Calculated properties

When AuLaO₃ (space group #11) is calculated with DFT-PBEsol, the volume is 15.4 Å³/atom. Experimentally, AuLaO3 (Pbcm) has a volume of 15.02 Å³/atom (diffraction).

When CoIn₂Mg₂ (space group #123) is calculated with DFT-PBEsol, the volume is 22.6 Å³/atom.

When BaTiO3 (space group C2/m) is calculated with DFT-PBEsol, the volume is 16.1 Å³/atom. Experiment gives BaTiO3 (R3m) a volume of 12.85 Å³/atom (diffraction).

When Cd₄S₂SeTe (space group #82) is calculated with DFT (r2SCAN), the volume is 28.5 Å³/atom.

When BiCoLa₄Sb (space group #38) is calculated with DFT-PBEsol, the volume is 28.8 Å³/atom.

When Ca3Y3As2PS3 (space group Cm) is calculated with HISS, the volume is 23.9 Å³/atom.

When CrB (space group Cmcm) is calculated with PET-OMat-S (machine-learned potential), the volume is 8.3 Å³/atom. Experimentally, it has a volume of 8.50 Å³/atom (diffraction).

When CoNi2Ga6 (space group P-3m1) is calculated with MACE-MPA-0 (machine-learned potential), the volume is 15.4 Å³/atom.

We ran hybrid DFT (HSE06) on Rb₂SnSrTe₄ (space group #121) and found that its volume is 40.2 Å³/atom.

We ran hybrid DFT (HSE06) on Mg3Lu2ScN3O3 (space group C2/m) and found that its volume is 11.5 Å³/atom.

We ran DFT (r2SCAN) on K6AsBi (space group P-6m2) and found that its volume is 41.3 Å³/atom.

We ran DFT-PBEsol on Ag6Au2Al (space group Immm) and found that its volume is 16.5 Å³/atom.

When orthorhombic NbO₃Sr is calculated with MACE-MPA-0 (machine-learned potential), the volume is 13.4 Å³/atom. When NbO3Sr (Pnma) is measured, the volume is 13.07 Å³/atom (diffraction).

We ran DFT-PBEsol on zinc blende CdS and found that its volume is 24.8 Å³/atom. When it is measured, the volume is 24.81 Å³/atom (diffraction).

We ran MACE-MPA-0 (machine-learned potential) on RbEuS2 (space group R-3m) and found that its volume is 30.1 Å³/atom. In the lab, it shows a volume of 28.12 Å³/atom (293 K, diffraction).

We ran DFT-PBEsol on AlAs₄BGa₆N₄ (space group #1) (remark: doubtful: it relaxed to a cell whose proportions differ from the given one's by over 8%) and found that its volume is 15.5 Å³/atom.

When Co₂Ge₂VW (space group #31) is calculated with DFT (r2SCAN), the volume is 12.9 Å³/atom.

When Cu₂GeSSeTe (space group #1) is calculated with PET-OMat-S (machine-learned potential), the volume is 22.7 Å³/atom.

When NaLi2LaP2 (space group P-3m1) is calculated with HISS, the volume is 19.0 Å³/atom.

We ran MS1 on SnGeTe2S2 (space group C2) and found that its volume is 33.8 Å³/atom.

When C₃Ge (space group #115) is calculated with GFN1-xTB (tight binding), the volume is 8.6 Å³/atom.

We ran r2SCAN+D3(BJ)-ATM on In₆Pd₄Sr (space group #121) and found that its volume is 22.2 Å³/atom.

When irarsite (AsIrS) (space group #198) is calculated with PET-OMat-S (machine-learned potential), the volume is 16.7 Å³/atom.

We ran DFT-PBEsol on C₃PZr₄ (space group #166) and found that its volume is 14.0 Å³/atom.

When IrLa₆Sn₂ (space group #189) is calculated with DFT (r2SCAN), the volume is 31.6 Å³/atom.

We ran DFT-PBEsol on HfO₂Zr (space group #150) and found that its volume is 12.4 Å³/atom.

We ran DFT-PBEsol on Hf₆TiZr₂ (space group #38) and found that its volume is 21.0 Å³/atom.

When AlCo₂Cu₂ (space group #139) is calculated with SevenNet-l3i5 (machine-learned potential) (remark: doubtful: it relaxed to a cell whose proportions differ from the given one's by over 8%), the volume is 11.6 Å³/atom.

When Bi₂CaRh (space group #129) is calculated with MACE-MPA-0 (machine-learned potential), the volume is 26.6 Å³/atom.

When Ge₂Ni₃Zr (space group #194) is calculated with DFT (r2SCAN), the volume is 13.8 Å³/atom.

When Ta2NbWC3 (space group R3m) is calculated with DFT-PBEsol, the volume is 11.8 Å³/atom.

When Zr6FeSn2 (space group P-62m) is calculated with DFT-PBEsol, the volume is 20.6 Å³/atom.